| Crystal | Space group | Case | Functional | Remark | Result | expt. |
|---|---|---|---|---|---|---|
| Be3Te4Zn | #215 | - | DFT-PBEsol | - | mean atomic volume 23.4 Å³ per atom | - |
| MgO3V | #63 | -3% [001] uniaxial strain | r2SCAN+SOC | - | largest local spin magnetic moment μ_spin 1.012 μB; maximum absolute site-resolved orbital moment m_orb 0.010 μB | - |
| Au2MgMo | #123 | - | LAK | - | average electron speed at the Fermi level 5.700 10⁵ m/s | - |
| AlCsS2 | #15 | - | r2SCAN+D4 | - | formation enthalpy -1.60 eV atom⁻¹ | - |
| KSe8 | #119 | - | MACE-MPA-0 (machine-learned potential) | - | formation enthalpy -0.16 eV atom⁻¹ | - |
| Al2PSb | #160 | at p = 4 GPa | PET-OMAD-S (machine-learned potential) | - | mean atomic volume 23.1 Å³ per atom | - |
| TiV2Au | F-43m | - | rSCAN | - | density of states N(E) averaged over approximately EF ± 0.2 eV 1.210 states/eV per atom; average electron speed at the Fermi level 2.197 10⁵ m/s | - |
| CoIr4 | #166 | - | PBEsol+DMFT | - | maximum dynamically screened moment of a d shell in the paramagnetic state 0.811 μB; largest equal-time local magnetic moment of any d shell 1.670 μB; quasiparticle mass renormalisation 1.518 | - |
| Cu3Se3TeV | #160 | - | DFT-r2SCAN | - | frequency of the lowest Γ-point optical mode (negative values denote imaginary frequencies) 71.16 1/cm; κl,avg (300 K) 6.125 W/m-K; lattice contribution to the thermal conductivity normal to the c axis at 300 K 6.032 W/m-K; c-axis lattice thermal conductivity at 300 K 6.310 W/m-K; average lattice thermal conductivity of the isotopically pure crystal at 300 K 6.251 W/m-K | - |
| Cu4MgTi | #216 | - | DFT (LDA) | - | mean atomic volume 12.8 Å³ per atom | - |
| Ba2Mn2O8Sr | #166 | - | HISS | - | largest local spin magnetic moment μ_spin 1.647 μB | - |
| CaRhSi3 | #107 | - | BEEF-vdW | - | density of states N(E) averaged over approximately EF ± 0.2 eV 0.401 states/eV per atom | - |
| BaCaW2O8 | I-4m2 | - | DFT-r2SCAN | without LO-TO splitting | highest Γ-point phonon frequency 985 1/cm | - |
| InGeCrF6 | P3 | -0.75% uniaxial strain along [11-20] | r2SCAN+rVV10 | without LO-TO splitting | highest Γ-point phonon frequency 577 1/cm | - |
| Ti6TaAlC4 | P-6m2 | - | DFT-HSE06 | - | theoretical band gap 0.00 eV | - |
| CoCN2 | P63/mmc | - | DFT (LDA) | - | density of states N(E) averaged over approximately EF ± 0.2 eV 0.345 states/eV per atom | - |
| HfNb2Se6 | #162 | - | HSE06+D3(BJ) | - | C33 80.28 GPa; C44 30.51 GPa; isotropic Poisson ratio (VRH) 0.186 | - |
| BaPtIn5 | P4/mmm | - | MACE-MPA-0 (machine-learned potential) | - | mean atomic volume 27.0 Å³ per atom | - |
| L12 Fe3Ge | - | +0.8% equibiaxial strain in (001) | DFT-PBEsol | - | density of states N(E) averaged over approximately EF ± 0.2 eV 0.767 states/eV per atom; average electron speed at the Fermi level 2.396 10⁵ m/s; spin polarisation of the electronic states near the Fermi level -64.16 %; largest local spin magnetic moment μ_spin 2.197 μB; total energy per atom referenced to zero strain 0.663 meV per atom; average in-plane normal stress (+ tensile, − compressive) 1.158 GPa | unstrained Fe3Ge (Pm-3m): ordered moment 2.2 μB (for Fe, by magnetisation measurements) |
| alumina (Al2O3) | #12 | - | PET-OMat-S (machine-learned potential) | - | mean atomic volume 9.5 Å³ per atom | Al2O3 (R-3c): volume 8.47 Å³/atom (300 K, diffraction) |
| Sn3S2Se4 | P3m1 | - | rVV10 | - | frequency of the lowest Γ-point optical mode (negative values denote imaginary frequencies) 21.35 1/cm | - |
| Al4As3In2P3 | #156 | +2% biaxial strain parallel to (0001), zero out-of-plane strain | DFT-r2SCAN | - | frequency of the lowest Γ-point optical mode (negative values denote imaginary frequencies) 39.06 1/cm | - |
| Cd2Mn3SSe4 | #160 | - | DFT-HSE06 | not the ground state | theoretical band gap 1.38 eV | - |
| MoCu3 | P4/mmm | - | DFT-r2SCAN | - | density of states N(E) averaged over approximately EF ± 0.2 eV 0.467 states/eV per atom; average electron speed at the Fermi level 5.627 10⁵ m/s; free-carrier plasma energy averaged over all directions 6.597 eV; bare in-plane plasma frequency ωp,ab 7.441 eV; c-axis unscreened plasma energy 4.451 eV; ρ0λ averaged over transport directions 8.390 10⁻¹⁶ Ω m² | - |